First-principles data

1. Hg3Se2Te in Pmm2: DFT-PBEsol (remark: without LO-TO splitting) ω_max(Γ) 169 cm-1
2. tetragonal Zr2TiAu in P4/mmm, #123, biaxially strained by -1.6% in the (100) plane: EAM (force field) (remark: without LO-TO splitting) ω_max(Γ) 237 cm-1
3. orthorhombic HgZnSTe in I2_12_12_1, #24: PET-MAD-S 1.6+D3(BJ) (machine-learned potential) (remark: without LO-TO splitting) ω_max(Γ) 296 cm-1
4. tetragonal NiGe in P4/nmm, #129, biaxially strained by -4.5% in the (110) plane: rVV10 (remark: without LO-TO splitting) ω_max(Γ) 336 cm-1
5. monoclinic Si2S3O in C2, #5, biaxially strained by +1% in the (010) plane: DFT-HSE06 (remark: without LO-TO splitting) ω_max(Γ) 971 cm-1
6. orthorhombic NbRuMo4 in Cmm2, #35: SevenNet-l3i5 (machine-learned potential) (remark: without LO-TO splitting) ω_max(Γ) 243 cm-1
7. monoclinic K2Ga2GeO6 in C2/m, #12, under 9 GPa pressure: PET-OMat-S (machine-learned potential) (remark: without LO-TO splitting) ω_max(Γ) 605 cm-1
8. MgLaScCd in F-43m, +2% uniaxial strain along [100], other dimensions held: DFT-r2SCAN (remark: without LO-TO splitting) ω_max(Γ) 213 cm-1
9. ZrTe in P-6m2, +1.5% uniaxial strain along [11-20]: DFT (LDA) (remark: without LO-TO splitting) ω_max(Γ) 215 cm-1
10. monoclinic Ba4FeCuO6 in C2/m, #12: DFT-r2SCAN (remark: without LO-TO splitting) ω_max(Γ) 607 cm-1
11. triclinic In2AlGaSe4 in P1, #1: PET-OMat-S (machine-learned potential) (remark: without LO-TO splitting) ω_max(Γ) 366 cm-1
12. GaAl3N2As2 in P3m1: PET-OMat-S (machine-learned potential) (remark: without LO-TO splitting) ω_max(Γ) 662 cm-1
13. cubic MgTiPd2 in Fm-3m, #225: rVV10 (remark: without LO-TO splitting) ω_max(Γ) 275 cm-1
14. rhombohedral PbSnTe2 in R3m, #160, under uniaxial strain of +2.4% in the [1-100] direction: DFT (LDA) (remark: without LO-TO splitting) ω_max(Γ) 137 cm-1; vs observed: unstrained Pb0.5Sn0.5Te (alloy, cubic rocksalt, Fm-3m): highest zone-centre phonon = 41.13 cm⁻¹ (300 K, inelastic neutron scattering)
15. monoclinic Sc4GeSe2O in P2/m, #10: DFT-r2SCAN (remark: without LO-TO splitting) ω_max(Γ) 327 cm-1
16. tetragonal Mg2AgGaTe4 in I-42m, #121: DFT-r2SCAN (remark: without LO-TO splitting) ω_max(Γ) 259 cm-1
17. La5C in R-3m: DFT-PBEsol (remark: without LO-TO splitting) ω_max(Γ) 351 cm-1
18. cubic NaYRuH6 in F-43m, #216: MACE-MPA-0 (machine-learned potential) (remark: without LO-TO splitting) ω_max(Γ) 1777 cm-1
19. cubic LuPd4In in F-43m, #216: SevenNet-0 (machine-learned potential) (remark: without LO-TO splitting) ω_max(Γ) 273 cm-1
20. RbK5P2 in P3m1, +0.75% biaxial strain in the (0001) plane: PET-OMat-S+D3(BJ) (machine-learned potential) (remark: without LO-TO splitting) ω_max(Γ) 173 cm-1
21. Ga2AlN2P in Imm2: DFT-r2SCAN (remark: without LO-TO splitting) ω_max(Γ) 666 cm-1
22. hexagonal LaZnSi in P-6m2, #187, biaxially strained by +3% in the (0001) plane: DFT-r2SCAN (remark: without LO-TO splitting) ω_max(Γ) 278 cm-1
23. trigonal CaInP in P3m1, #156: BLYP+D3 (remark: without LO-TO splitting) ω_max(Γ) 229 cm-1
24. cubic Mo3Co in Pm-3n, #223: DFT-HSE06 (remark: doubtful; without LO-TO splitting) ω_max(Γ) 257 cm-1